Calculated properties

| Formula | Symmetry | System | Method | Remark | Result | measured |
|---|---|---|---|---|---|---|
| LiNbCoAl | F-43m, cubic | - | r2SCAN meta-GGA | - | cell volume per atom 12.9 Å^3/atom | - |
| ordered Sn0.5Ge0.5 | Amm2, orthorhombic | uniaxial strain ∥ [100]: -0.5% | PBEsol+SOC | - | theoretical band gap Eg 0.00 eV | - |
| FeGa6Ge2 | P-62m, hexagonal | - | HSE06 hybrid DFT | without LO-TO splitting | highest-frequency Γ mode without LO–TO splitting 257 1/cm | - |
| C10H16N2Se2 | P-1, triclinic | at a pressure of 1 GPa | HSE06+D3 | - | cell volume per atom 9.7 Å^3/atom | - |
| n = 2 Ruddlesden–Popper Ba3Hf2S7 | - | - | B3LYP | - | theoretical band gap Eg 1.94 eV | - |
| EuAu | Cmcm, orthorhombic | +1.6% (001) biaxial strain, out-of-plane dimension fixed | PET-OMat-S (machine-learned potential) | - | strain energy Es 3.950 meV/atom; average in-plane stress (tensile positive) 1.406 GPa | - |
| InGaCrAlO6 | R3, rhombohedral | 120-degree spiral spin configuration | r2SCAN meta-GGA | - | net magnetic moment μ 0.00 Bohr magnetons per atom | - |
| AgZnAsO4 | I-4, tetragonal | - | AM05 | - | theoretical band gap Eg 0.88 eV | - |
| MgGd3O | R-3m | - | SevenNet-0 (machine-learned potential) | - | ΔEf -1.23 eV atom⁻¹ | - |
| Ce2AgAuSn2 | P3m1, trigonal | - | MACE-MPA-0 (machine-learned potential) | - | bulk modulus B 66 GPa | - |
| CsRbLa2O4 | P-6m2 | -3% uniaxial strain along [1-100] | WC | - | theoretical direct gap Eg,dir 2.970 eV | - |
| Ba2Ca2AsBiS | I4mm, tetragonal | - | MACE-MPA-0+D3(BJ) (machine-learned potential) | - | elastic constant C44 7.53 GPa; Poisson's ratio (Voigt–Reuss–Hill average) 0.287; aggregate compressional wave velocity VP 3.539 km s⁻¹; transverse acoustic velocity vT in polycrystalline form 1.933 km s⁻¹; Debye temperature from elastic constants 199.3 K | - |
| alpha-Ga2O3 | R-3c | -2.4% biaxial strain in the (10-10) plane | HSE06 hybrid DFT | doubtful | reciprocal of the direction-averaged inverse hole effective mass 1.378 m_0 | - |
| HfNbPtS6 | P3m1, trigonal | uniaxial strain ∥ [11-20]: +2% | rev-vdW-DF2 | - | cell volume per atom 20.2 Å^3/atom | - |
| MoSe2 | P-6m2, hexagonal | - | revTPSS | - | photon energy at which the absorption coefficient reaches 10 μm⁻¹ 1.763 eV; R(589 nm) 42.32 %; refractive index at 589 nm 4.614; extinction coefficient at 589 nm 0.693; refractive index at 193 nm 1.255; extinction coefficient at 193 nm 2.343 | MoSe2 (2H, P63/mmc): refractive index = 4.8 (at 630 nm, Kramers-Kronig reflectivity) |
| BaCo2Ga5 | Immm, orthorhombic | - | GGA-PBEsol | - | ΔEf -0.36 eV atom⁻¹ | - |
| Zn5SeTe4 | Cm | +3% uniaxial strain along [001] | DFT-LDA | - | cell volume per atom 27.0 Å^3/atom | - |
| Ca6HfS8 | Fm-3m | - | HSE06 hybrid DFT | - | ΔEf -2.20 eV atom⁻¹ | - |
| K2Te5 | C2/m | - | GGA-PBEsol | - | ΔEf -0.50 eV atom⁻¹ | - |
| TiTaCu5Pt | Pmm2, orthorhombic | -1.2% (001) biaxial strain | MS-PBEl | - | DOS within ~0.2 eV of EF 0.654 states/eV per atom | - |
| MnP-type VS | - | uniaxial strain ∥ [100]: -1.6% | GGA-PBEsol | - | cell volume per atom 13.0 Å^3/atom | unstrained VS (Pnma): volume = 14.11 Å³/atom (diffraction) |
| AlV4Mo5 | P4/mmm, tetragonal | - | PET-OMAD-S (machine-learned potential) | - | bulk modulus B 202 GPa | - |
| NbWMoS6 | P3m1, trigonal | - | rVV10 | - | bulk modulus B 58 GPa | - |
| HfCuSi | P6_3/mmc, hexagonal | - | r2SCAN meta-GGA | - | volumetric mass density 9.806 g/cc; average distance from each atom to its closest neighbor 2.478 angstrom; a 3.978 angstrom; length of lattice vector c 6.674 angstrom; average nearest-neighbor distance at the 3-coordinate Si site 2.297 angstrom | - |
| Ba2CaRu3O9 | R-3m, rhombohedral | - | SevenNet-l3i5 (machine-learned potential) | - | elastic constant C44 3.92 GPa; Poisson's ratio (Voigt–Reuss–Hill average) 0.426 | - |
| In4SnS4 | Pa-3, cubic | - | PET-MAD-S 1.6 (machine-learned potential) | - | cell volume per atom 27.3 Å^3/atom | - |
| AlBiS | Cmc21 | - | HSE06 hybrid DFT | doubtful: it includes the strain energy of another functional's geometry | ΔEf -0.61 eV atom⁻¹ | - |
| TaSnSi6C4Ge4 | Amm2, orthorhombic | - | OFR2 | doubtful: it includes the strain energy of another functional's geometry | ΔEf 0.32 eV atom⁻¹ | - |
| Mg2Pb3SnS6 | P3m1, trigonal | - | GGA-PBEsol | - | ΔEf -0.79 eV atom⁻¹ | - |
| GaAl4P5 | I-4m2 | - | HSE06 hybrid DFT | - | theoretical direct gap Eg,dir 2.412 eV; Hill shear modulus 52.52 GPa; elastic constant C33 137.2 GPa; elastic constant C44 67.14 GPa; Poisson's ratio (Voigt–Reuss–Hill average) 0.237; Vickers hardness HV from an empirical formula 7.930 GPa | - |
| C2N2S2Se | Pnma, orthorhombic | at a pressure of 1 GPa | DFT-LDA | - | theoretical direct gap Eg,dir 2.059 eV | - |
| RbPbCl3 | R-3c | - | WC | - | cell volume per atom 34.0 Å^3/atom | - |